Sc3As2 (Pnma): calculated and measured properties

Volume
- calculated, PBEsol: 19.79 Å³/atom
- calculated, r2SCAN: 20.55 Å³/atom
- calculated, MACE-MPA-0 (machine-learned potential): 20.37 Å³/atom
- lab: 20.49 Å³/atom (diffraction)